Computed values

crystal  space group  case  theory  remark  result  measured
D03-ordered triiron aluminide  -  Fe-site Mo (next to 8 Fe), 1/24 substitution  PBE  doubtful  length of lattice vector a 5.747 Å; mean dopant–neighbour distance over the 8 closest atoms 2.508 Å; change in cell volume per atom 0.475 %  -
3R-calcium disilicide  -  -  PBEsol  -  length of lattice vector a 3.811 Å; cell length c 15.68 Å; mass per unit volume 2.430 g/cc; average nearest-neighbor distance ⟨dNN⟩ 2.624 Å; shortest interatomic distance 2.406 Å  a = 3.825, c = 15.882 Å (3-layer polytype, powder X-ray diffraction); CaSi2 (C12, R-3m): density 2.5 g/cm³
TaSi  Fm-3m  -  PBE  -  length of lattice vector a 5.149 Å; mass per unit volume 10.17 g/cc; average nearest-neighbor distance ⟨dNN⟩ 2.574 Å; average distance d_avg from Si to the 6 nearest atoms 2.574 Å  -
ilmenite-type sodium metaniobate  -  -  PBEsol  -  length of lattice vector a 5.331 Å; cell length c 15.61 Å  a = 5.335, c = 15.611 Å (powder, Powder X-ray Rietveld refinement)